Computed values

formula	space group	system	method	calculated band gap [eV]	lab value
F2O6P2Ti	P-3, #147	-	HISS	5.5	-
B2PbS4	I422, #97	-	SCAN	2.7	-
AlCoSi	P4/nmm, #129	-	PBEsol+DMFT	0.0	-
AgO6Sb3	P2/m, #10	-	r²SCAN	1.4	-
AsCuPd	P4/nmm, #129	lattice fixed to that of RhPdAs	SOGGA11	0.0	-
CaGaZn3	I4mm, #107	lattice fixed to that of SrZn3Ga	HSE	0.0	-
CaF6He2Ti	Fm-3m, #225	-	r2SCAN0	8.2	-
Hf2Si	P63/mmc	-	GGA-PBEsol	0.0	-
ordered Mg0.4Cd0.6S0.6Se0.4	R3m, #160	(0001) plane strained biaxially by +3%, remaining dimensions unchanged	HSE03	1.7	-
Cs2SnCl2I2	I4/mmm	+1.6% biaxial strain in the (100) plane, other dimensions held	HSE	2.2	unstrained Cs2SnCl2I2 (I4/mmm): optical gap = 2.62 eV (powder, diffuse reflectance)
ordered Ga2.5Al0.5As2Bi	P3m1, #156	-	LDA	0.0	-
CaGa4La	Imm2, #44	-	GGA-PBEsol	0.0	-
C40 CrSi2	P6222	-0.5% biaxial strain in the (0001) plane	LDA	0.3	unstrained CrSi2 (P6222): band gap = 0.35 eV
trigonal BaSi2	-	(0001) plane strained biaxially by -0.75%	GGA-PBEsol	0.0	unstrained BaSi2 (orthorhombic, BaSi2 type, Pnma): band gap = 1.3 eV (300 K, indirect; one of two listed values)
AuCuSn	P4/nmm, #129	-	WC	0.0	-
AgCNO	P2_1/m, #11	(001) plane strained biaxially by -1%	HISS	5.2	-
GaGeTe	C2/m, #12	uniaxial strain ε = +0.75% along [100]	HSE	0.8	-
ordered BaTe0.6S0.2Se0.2	Cm, #8	shear strain of +3.6% between the [001] and [010] directions	r²SCAN	1.9	-
Au5Pd3Pt4	Cm, #8	-	HSE12	0.0	-
AlBr4I2MgTl	C2, #5	-	DD-r2SCANH	5.1	-
orthorhombic LaLuO3	-	-	DD-RSH-CAM	7.7	optical gap = 5.6 eV (perovskite)
InZnZr2	Pmmm, #47	-	HISS	0.0	-
Al3BN2P2	P-4m2, #115	(001) plane strained biaxially by +2.4%	GGA-PBEsol	0.6	-
Pd2PtAl	P4/mmm	-	LDA	0.0	-